Simulation summary

Crystal	Space group	Method	Result	experiment
CoBa2O3	Immm, orthorhombic	HSE06, on the structure from r2SCAN+rVV10	high-frequency relative permittivity 4.30	-
ZnGaAsS	R3m	r2SCANh	high-frequency relative permittivity 7.50; lowest optical phonon frequency ω_opt(Γ) 69 1/cm; wavenumber of the highest vibrational mode at the Brillouin zone center with TO–LO splitting 357 1/cm	-
rosiaite-type SrSb2O6	-	r2SCANh	high-frequency relative permittivity 3.13; lowest optical phonon frequency ω_opt(Γ) 127 1/cm; wavenumber of the highest vibrational mode at the Brillouin zone center with TO–LO splitting 711 1/cm	-
VCrO4-III	-	HSE06, on the structure from r2SCAN+U	high-frequency relative permittivity 4.61	-
chalcopyrite ZnSiAs2	I-42d, tetragonal	HSEsol	high-frequency relative permittivity 10.31; lowest optical phonon frequency ω_opt(Γ) 79 1/cm; wavenumber of the highest vibrational mode at the Brillouin zone center with TO–LO splitting 425 1/cm	electronic permittivity = 10.308 (in the basal plane)
SrZnF4	Cmc21	r2SCAN	high-frequency relative permittivity 2.30	-
GaNa3S3	P2_1/c, monoclinic	r2SCAN	high-frequency relative permittivity 3.67; lowest optical phonon frequency ω_opt(Γ) 53 1/cm; wavenumber of the highest vibrational mode at the Brillouin zone center with TO–LO splitting 412 1/cm; mean polar phonon frequency 107 1/cm	-
Mo3GdBaKO12	C2, monoclinic	HSE06, on the structure from r2SCAN+U	high-frequency relative permittivity 3.40	-
CdZn4Se5	I-4	HSEsol	high-frequency relative permittivity 6.19; lowest optical phonon frequency ω_opt(Γ) 67 1/cm; wavenumber of the highest vibrational mode at the Brillouin zone center with TO–LO splitting 250 1/cm	-
Dion–Jacobson layered perovskite Ta3Ba2CsO10	-	r2SCANh	high-frequency relative permittivity 3.89; lowest optical phonon frequency ω_opt(Γ) 44 1/cm; wavenumber of the highest vibrational mode at the Brillouin zone center with TO–LO splitting 965 1/cm	-
Ca2Ge2As3P	C2, monoclinic	r2SCANh	high-frequency relative permittivity 9.27; lowest optical phonon frequency ω_opt(Γ) 51 1/cm; wavenumber of the highest vibrational mode at the Brillouin zone center with TO–LO splitting 405 1/cm	-
AgGaGeO4	R3c	r2SCAN	high-frequency relative permittivity 2.60; lowest optical phonon frequency ω_opt(Γ) 30 1/cm; wavenumber of the highest vibrational mode at the Brillouin zone center with TO–LO splitting 925 1/cm; mean polar phonon frequency 153 1/cm	-
CsK2HoP2O8	P-3m1, trigonal	r2SCAN	high-frequency relative permittivity 2.69; lowest optical phonon frequency ω_opt(Γ) 55 1/cm; wavenumber of the highest vibrational mode at the Brillouin zone center with TO–LO splitting 1173 1/cm	-
ZnO	-	r2SCAN	high-frequency relative permittivity 4.37; lowest optical phonon frequency ω_opt(Γ) 92 1/cm; wavenumber of the highest vibrational mode at the Brillouin zone center with TO–LO splitting 566 1/cm; mean polar phonon frequency 389 1/cm	electronic permittivity = 3.74 (wurtzite)
Mg2HgS3	Cmc21	r2SCAN	high-frequency relative permittivity 4.79	-
Hf2Ba3O7	I4/mmm, tetragonal	r2SCAN	high-frequency relative permittivity 4.16; lowest optical phonon frequency ω_opt(Γ) 64 1/cm; wavenumber of the highest vibrational mode at the Brillouin zone center with TO–LO splitting 687 1/cm; lowest polar phonon frequency 109 1/cm; static birefringence 1.22	-
monoclinic ZrO2	P21/c	HSE06	high-frequency relative permittivity 4.52; lowest optical phonon frequency ω_opt(Γ) 103 1/cm; wavenumber of the highest vibrational mode at the Brillouin zone center with TO–LO splitting 817 1/cm	ZrO2 (phase not stated): electronic permittivity = 4.8 (refractive index squared)
ZrFeSbO6	P2_1/c, monoclinic	HSE06, on the structure from r2SCAN	high-frequency relative permittivity 4.61	-
GaCuGeS4	I-4, tetragonal	r2SCAN	high-frequency relative permittivity 6.85; lowest optical phonon frequency ω_opt(Γ) 96 1/cm; wavenumber of the highest vibrational mode at the Brillouin zone center with TO–LO splitting 411 1/cm; largest principal static dielectric constant 10.2	-
MgNd2O4	Pnma, orthorhombic	r2SCAN	high-frequency relative permittivity 4.15; lowest optical phonon frequency ω_opt(Γ) 37 1/cm; wavenumber of the highest vibrational mode at the Brillouin zone center with TO–LO splitting 695 1/cm; mean polar phonon frequency 119 1/cm	-
Ca2Ge3O8	C2/m, monoclinic	r2SCAN	high-frequency relative permittivity 3.41; lowest optical phonon frequency ω_opt(Γ) 131 1/cm; wavenumber of the highest vibrational mode at the Brillouin zone center with TO–LO splitting 744 1/cm	-
CdTe	-	HSEsol	high-frequency relative permittivity 7.21; lowest optical phonon frequency ω_opt(Γ) 144 1/cm; wavenumber of the highest vibrational mode at the Brillouin zone center with TO–LO splitting 169 1/cm	electronic permittivity = 7.1
Sr2CdO2Cl2	C2/m	HSEsol	high-frequency relative permittivity 3.23; lowest optical phonon frequency ω_opt(Γ) 63 1/cm; wavenumber of the highest vibrational mode at the Brillouin zone center with TO–LO splitting 656 1/cm	-
chalcopyrite GaAlAs2	I-42d	r2SCAN	high-frequency relative permittivity 9.58	-